DFT results

rev-vdW-DF2 gives PbSiCSn (Pmm2) (remark: doubtful: it includes the strain energy of another functional's geometry) a heat of formation of 0.45 eV atom⁻¹. PBE+D4 predicts that cubic diamond (C) (-1% equibiaxial strain in (001)) has a total (electronic + ionic) dielectric constant of 5.8. In experiments on unstrained C (diamond, Fd-3m), the static permittivity is 5.6 (298 K). HSE06@PBE gives tetragonal GeO2 (-1% equibiaxial strain in (001)) a theoretical direct gap Eg,dir of 3.057 eV. Measurements on unstrained GeO2 (rutile, P42/mnm) find a band gap of 4.6 eV. DFT-LDA predicts that cubic SnF2 (Fm-3m) has an E − E(P41212) of -0.01 meV per atom. DFT (PBE) predicts that orthorhombic SrTiO3 (Amm2) (uniaxial [001] strain of +3%, laterally clamped) has a theoretical direct gap Eg,dir of 2.808 eV. In experiments on unstrained SrTiO3 (cubic perovskite, Pm-3m), the smallest direct gap is 3.75 eV (Γ-Γ). DFT (PBE) gives rhombohedral Ga2InAl2N5 (R3m) (+2% equibiaxial strain in (0001)) a volume per atom of 10.3 Å³/atom. DFT-LDA gives cubic Cs (Im-3m) a volume per atom of 100.3 Å³/atom. When it is measured, the volume is 111.66 Å³/atom (78 K, diffraction). PET-OMat-S (machine-learned potential) predicts that trigonal TiTaWCo9 (P3m1) (remark: without LO-TO splitting) has a top zone-centre optical mode of 279 cm⁻¹. DFT-LDA gives monoclinic CoPd2NiGe4 (Pm) (under an applied pressure of 6 GPa) a longest center-to-vertex distance in the Co coordination polyhedron of 2.878 Å and a relative change in volume ΔV/V0 of -3.291 %. RPBE gives In2Al2P3As (R3m) (-3.6% biaxial strain in the (0001) plane, other dimensions held) a direction-averaged hole mass mh (harmonic mean) of 0.262 m₀. PET-MAD-S 1.6 (machine-learned potential) predicts that orthorhombic TaV2NbSi4 (Pmmm) (remark: without LO-TO splitting) has a top zone-centre optical mode of 432 cm⁻¹. MACE-MPA-0 (machine-learned potential) predicts that Ba2TiTaO6 (P4/mmm) (-0.5% biaxial strain in the (001) plane) has a volume per atom of 13.7 Å³/atom. Tersoff (force field) predicts that GeSi3 (Fmm2) (+1% biaxial strain in the (100) plane) has a volume per atom of 22.3 Å³/atom. DFT (PBEsol) predicts that monoclinic MgZnO2 (C2/m) (-1.5% equibiaxial strain in (001)) has a longest center-to-vertex distance in the Mg coordination polyhedron of 2.137 Å and an out-of-plane strain normal to (001) of 1.261 %. MACE-MPA-0 (machine-learned potential) predicts that rhombohedral CsZnAs3O6 (R3) has a heat of formation of -1.45 eV atom⁻¹. DFT (PBEsol) predicts that B20 MnSi has a mass per unit volume of 6.170 g/cm3, a mean nearest-neighbour (NN) spacing of 2.260 Å, a lattice constant a of 4.471 Å and an avg. NN distance at the Mn site (13 neighbors) of 2.558 Å. When it is measured, the density is 5.9 g/cm³ (cubic) and a = 4.548 Å (B20 (FeSi type)).